Simulation summary

RPBE predicts that Ag3HBr2 in P-3m1, trigonal (remark: without LO-TO splitting) has a top optical phonon of 467 cm⁻¹. GGA-PBEsol predicts that BST 50/50 (BaSrTi2O6) in I4mm, tetragonal (applied [001]–[100] shear of +3%) has a mean electron mass of 0.78 electron masses. HSE06@PBE predicts that calcite-type AlBO3 in R-3c (-3% biaxial strain in the (0001) plane) has a calculated band gap of 8.06 eV. MACE-MPA-0 (machine-learned potential) predicts that Ti3Nb2C2N3 in Imm2 (-1.5% biaxial strain in the (001) plane) has a volume of 10.1 Å³ per atom. In the lab, unstrained Ca3WO6 (P21/c) shows a volume of 12.91 Å³/atom (diffraction). SevenNet-l3i5 (machine-learned potential) gives double perovskite tricalcium tungstate (under biaxial strain of +0.8% in the (001) plane) a volume of 13.5 Å³ per atom. DFT-LDA gives LiAsI4 in C2/m, monoclinic a hole mass (harmonic mean over directions) of 0.782 m_e. When Rb (Im-3m) is measured, the shear modulus is 0.91 GPa (bcc, 298 K, annealed), the Young's modulus is 2.35 GPa (bcc, 298 K), the C11 is 2.96 GPa (cubic, single crystal, 170 K) and the C12 is 2.44 GPa (single crystal, 298 K). PBE+D4 predicts that elemental rubidium (Rb) in Im-3m, cubic has a density of states within about 0.2 eV of the Fermi level of 0.888 states/eV per atom, a mean Fermi velocity of 7.352 10⁵ m/s, a shear modulus (Hill average) of 1.01 GPa, a Young's modulus (Hill average) of 2.74 GPa, an elastic constant C11 of 3.55 GPa and an elastic constant C12 of 2.93 GPa. MACE-MPA-0 (machine-learned potential) gives In2GaSb3 in P3m1 (+3% biaxial strain in the (0001) plane) an energy relative to the unstrained cell of 15.93 meV/atom and a mean in-plane stress, positive in tension of 2.385 GPa.